Crystal; Symmetry; System; Method; Remark; Average volume per atom [Å^3/atom]; lab value
Rh6FeIr; P-6m2; 1 + 1 superlattice; PBEsol; -; 13.4; -
Al2SeSBrCl; Pm; 2 + 2 superlattice; HSE06+D3; -; 26.1; -
Hg2CuTi-type Mn2CoGe; -; -; r²SCAN; doubtful: the run may have ended in a false, metastable or unconverged electronic or spin state; 13.2; -
Hf3Nb3Sn2; R-3; 2 + 2 superlattice; HSEsol; -; 19.6; -
HfNbSi; Ima2; -; PET-MAD-S 1.6 (machine-learned potential); -; 17.4; -
hexagonal close-packed titanium; -; -; vdW-DF3-opt1; -; 16.7; volume = 17.66 Å³/atom (diffraction)
hcp gold; P6_3/mmc; -; SevenNet-l3i5 (machine-learned potential); -; 18.2; volume = 17.77 Å³/atom (diffraction)
ZrSn; Cmcm; -; SG4; -; 22.4; -